Computed values

PET-OMAD-S+D3(BJ) (machine-learned potential) predicts that LiGaC₄N₄ in P4̄3m has a cell volume per atom of 20 Å^3/atom. PBEsol gives Ba₃CaTe₄ in P4/mmm a cell volume per atom of 40 Å^3/atom. r2SCAN gives Nb8Si in I4/mmm a cell volume per atom of 17 Å^3/atom. PET-OMat-S (machine-learned potential) predicts that PdNi₃Au₃In₃ in P3m1 (-1.6% biaxial strain in the (0001) plane) has a cell volume per atom of 17 Å^3/atom. r²SCAN+D3(BJ) gives RuOCl2 in Immm (at 4 GPa) a cell volume per atom of 17 Å^3/atom. HSE06 predicts that CsScS₂ in P6₃/mmc (at 1.5 GPa) has a cell volume per atom of 25 Å^3/atom. MS2 gives CsPbI3 in Cmcm a cell volume per atom of 46 Å^3/atom. Experiment gives CsPbI3 (Pnma) a volume of 44.39 Å³/atom (293 K, diffraction). r²SCAN+rVV10 predicts that In₂B₄PSb₅ in P3m1 (-0.75% biaxial strain in the (0001) plane) has a cell volume per atom of 22 Å^3/atom. PBEsol gives ZrNbSi₂ in P6̄m2 (at 5 GPa) a cell volume per atom of 17 Å^3/atom. MACE-MPA-0+D3(BJ) (machine-learned potential) gives zinc-blende ZnTe a cell volume per atom of 29 Å^3/atom. In the lab, it shows a volume of 28.22 Å³/atom (diffraction). r²SCAN+rVV10 predicts that Pb₂Sc₂S₃Po₂ in P3̄m1 has a cell volume per atom of 27 Å^3/atom. WC gives LiAg₃ in Pm3̄m a cell volume per atom of 16 Å^3/atom. r²SCAN-L predicts that Hf₄B₃C in Pm3̄m has a cell volume per atom of 14 Å^3/atom. SevenNet-0 (machine-learned potential) gives CrRu₂MgZn in Pmmn a cell volume per atom of 14 Å^3/atom. MACE-MPA-0 (machine-learned potential) predicts that Bi₂RuFeO₆ in R3̄m has a cell volume per atom of 14 Å^3/atom. PBEsol predicts that Ni₂CuSn in Fm3̄m has a cell volume per atom of 13 Å^3/atom. In the lab, it shows a volume of 13.05 Å³/atom (diffraction).